When InAgAu4 (C2/m, monoclinic) (+1.6% axial strain in the [001] direction) is calculated with DFT (r2SCAN), the lattice parameter a is 5.016 angstrom, the b lattice parameter is 8.924 angstrom, the c is 5.068 angstrom, the density ρ is 15.46 g/cm³, the average nearest-neighbor distance is 2.911 angstrom and the d_min(Ag–first shell) is 2.913 angstrom.
We ran HISS on CuGaGe (F-43m) and found that its calculated bandgap is 0.00 eV.
When BaRaSe2 (R-3m, rhombohedral) (with the lattice vectors of RaSrSe2) is calculated with PET-MAD-S 1.6 (machine-learned potential), the lowest q = 0 optical phonon frequency ν_opt (minus sign if imaginary) is 75.74 cm-1.
We ran DFT-PBEsol on TiZnO3 (Cmc2_1, orthorhombic) (+3% axial strain in the [010] direction) and found that its atomic volume is 10.6 Å³ per atom.
When IrV (Cmcm, orthorhombic) is calculated with DFT (r2SCAN), the calculated bandgap is 0.00 eV.
We ran DFT (LDA) on CdCa2Te2S (Immm, orthorhombic) (with the lattice vectors of Ca2MgTe2S) and found that its calculated minimum direct energy gap is 1.385 eV.
We ran DFT-PBEsol on HgBaRbSb (F-43m, cubic) (remark: without LO-TO splitting) and found that its ω_max(Γ) is 98 cm-1.
We ran DFT (r2SCAN) on SnThK2SeS3 (Pm, monoclinic) and found that its lattice parameter a is 7.425 angstrom, its b lattice parameter is 4.267 angstrom, its c is 7.711 angstrom, its density ρ is 4.324 g/cm³, its average nearest-neighbor distance is 2.921 angstrom and its angle β between the conventional lattice vectors a and c is 108.3 °.
When Pd2Ti3 (I4/mmm, tetragonal) is calculated with PBEsol+SOC (remark: doubtful: it includes the strain energy of another functional's geometry), the E_f is -0.40 eV atom⁻¹.
When Fr3TeS (P-6, hexagonal) is calculated with DFT-PBEsol, the θD from elastic constants is 94.20 K.
When Au2RbPS4 (I222, orthorhombic) is calculated with HISS+SOC, the calculated bandgap is 3.00 eV.
We ran DFT-PBEsol on VTi2GeSi5 (C2, monoclinic) and found that its θD from elastic constants is 720.9 K.
We ran DFT (r2SCAN) on ordered Zn1.5Cd0.5InPN4 (P1, triclinic) and found that its atomic volume is 12.0 Å³ per atom.
When Ga2Ir3Sr (P6/mmm, hexagonal) is calculated with hybrid DFT (HSE06), the E_f is -0.55 eV atom⁻¹.
We ran vdW-DF2 on Zn3RbCs2H9 (R-3m, rhombohedral) and found that its electronic DOS in a window of about ±0.4 eV centered on the Fermi energy is 0.080 states/eV per atom.
We ran B1WC on RhRbO2 (R-3m, rhombohedral) and found that its calculated minimum direct energy gap is 3.348 eV.
When WGaCN (P3m1, trigonal) is calculated with DFT (r2SCAN), the in-plane ρ0 × λ (⊥ c) is 21.38 10⁻¹⁶ Ω m² and the ρλ along the c-axis is 24.64 10⁻¹⁶ Ω m².
We ran DFT-PBEsol on kotulskite (PdTe) (P63/mmc) (+2.4% biaxial strain in the (10-10) plane) and found that its lowest q = 0 optical phonon frequency ν_opt (minus sign if imaginary) is 73.65 cm-1, its λep is 0.655 and its average distance an electron travels between collisions at 300 K is 5.059 nm. As measured, unstrained PdTe (P63/mmc) has an electron–phonon coupling constant of 0.7 (polycrystal, by McMillan's formula, McMillan formula from Tc and a Debye temperature of 200 K).
When RuWTa2 (Fm-3m, cubic) is calculated with hybrid DFT (HSE06), the electronic DOS in a window of about ±0.2 eV centered on the Fermi energy is 0.185 states/eV per atom and the average Fermi velocity is 5.164 10⁵ m/s.
We ran DFT (r2SCAN) on CsTlSiCl5Br (Imm2) and found that its E_f is -1.48 eV atom⁻¹.
We ran DFT (LDA) on RhCu2Al (I4/mmm) and found that its E_f is -0.33 eV atom⁻¹.
We ran DFT (r2SCAN) on HfPtSi (P-62m) and found that its E_f is -1.11 eV atom⁻¹.
When ZrSe2I2 (C2/m) is calculated with rVV10, the atomic volume is 32.9 Å³ per atom.
We ran rSCAN on Rb2PdF3Cl (Amm2) and found that its calculated minimum direct energy gap is 2.047 eV.
We ran hybrid DFT (HSE06) on InCuPd4 (P3m1, trigonal) (remark: doubtful) and found that its magnetization M is 0.14 μB/atom.
When MoIr3 (P63/mmc) (+1.5% biaxial strain in the (0001) plane) is calculated with HISS, the atomic volume is 14.3 Å³ per atom. In the lab, unstrained MoIr3 (P63/mmc) shows a volume of 14.29 Å³/atom (diffraction).
We ran DFT (r2SCAN) on ordered TlCd0.5Zn0.5F3 (P4/mmm, tetragonal) and found that its lattice parameter a is 4.300 angstrom, its c is 8.456 angstrom, its density ρ is 7.441 g/cm³, its average nearest-neighbor distance is 2.245 angstrom, its d_min(F–first shell) is 1.943 angstrom and its distance from F to its farthest first-shell neighbor is 2.150 angstrom.
We ran HISS+SOC on LuBaTe2 (R-3m, rhombohedral) and found that its calculated bandgap is 0.00 eV.
When GaIrMgSr (R3m, rhombohedral) is calculated with r2SCAN-L, the E_f is -0.44 eV atom⁻¹.
We ran DFT (r2SCAN) on Ag2BaGeSi (Fmm2, orthorhombic) (remark: doubtful: two programs disagree under PBEsol) and found that its c is 10.59 angstrom.
When PdMoGe (P-62m, hexagonal) is calculated with r2SCAN+SOC, the electronic DOS in a window of about ±0.2 eV centered on the Fermi energy is 0.762 states/eV per atom.
When B19 PtTi (+4.5% axial strain in the [001] direction) is calculated with DFT-PBEsol, the electronic DOS in a window of about ±0.2 eV centered on the Fermi energy is 0.967 states/eV per atom, the average Fermi velocity is 3.395 10⁵ m/s, the E_strain is 22.51 meV/atom and the longitudinal stress in uniaxial tension (+) or compression (−) is 10.05 GPa.